First-principles data

With PBE0@PBE, we obtain for LaLuAl2O6 (space group P-3m1, No. 164) a calculated smallest direct gap of 6.224 eV.

With HSE03, we obtain for Pb3SnTi2O9 (space group P4mm, No. 99) ((001) in-plane biaxial strain of -0.5%) a calculated smallest direct gap of 3.280 eV.

With GW (G0W0 from PBE), we obtain for h-boron nitride (uniaxially strained by +1% along [0001]) a calculated smallest direct gap of 5.207 eV. As measured, BN (hexagonal (layered), P63/mmc) has a smallest direct gap of 6.42 eV (film, 300 K, photocurrent excitation spectroscopy).

With DFT-PBEsol, we obtain for y-YDS a calculated smallest direct gap of 5.337 eV.

With DFT-HSE06, we obtain for Ge5Si3 (space group P3m1, No. 156) a calculated smallest direct gap of 0.886 eV.

With HSE06@PBE, we obtain for Li6O2ClBr (space group P4/mmm) (+3.6% uniaxial strain along [001], other dimensions held) a calculated smallest direct gap of 6.039 eV.

Calculations on cubic barium titanium oxide (space group Pm-3m, No. 221) ([001], [110] shear strain component = +3.6%) with GW (G0W0 from LDA) yield a calculated smallest direct gap of 3.017 eV. Experiment gives unstrained BaTiO3 (Pm-3m) a band gap of 3.41 eV (thermal gap from high-temperature equilibrium conductivity (above 600 C), conductivity minimum vs PO2).

Calculations on Pb2ZrTiO6 (space group Pmm2) (-1.2% biaxial strain in the (010) plane) with DFT-HSE06 yield a calculated smallest direct gap of 3.679 eV.

Calculations on Mg2Cd3ZnTe6 (space group C222) (+1% uniaxial strain along [100]) with HSE06@PBE yield a calculated smallest direct gap of 1.966 eV.

With HSE06@PBE, we obtain for SiGe2N4 (space group P21/m) a calculated smallest direct gap of 4.488 eV.

Calculations on RbLiPb2Cl6 (space group P4/mmm) (at 3 GPa) with revTPSS yield a calculated smallest direct gap of 2.199 eV.

Calculations on NaSbSeTe (space group P3m1) with GW (G0W0 from PBE) yield a calculated smallest direct gap of 0.585 eV.

Calculations on alpha-beryllia ((10-10)-plane biaxial strain: +2.4%, cell clamped out of plane) with DFT-PBEsol yield a calculated smallest direct gap of 6.918 eV. In experiments on unstrained BeO (wurtzite, P63mc), the band gap is 10.6 eV.

With DFT-HSE06, we obtain for PbSrTi2O6 (space group Amm2) (on the lattice of BaSrTi2O6) a calculated smallest direct gap of 3.816 eV.

With HSE06@PBE, we obtain for LaKO2 (space group P6_3/mmc, No. 194) (at 1.5 gigapascals) a calculated smallest direct gap of 2.803 eV.

Calculations on SiSe2 (space group Ibam) with r²SCAN+D3(BJ) yield a calculated smallest direct gap of 2.095 eV.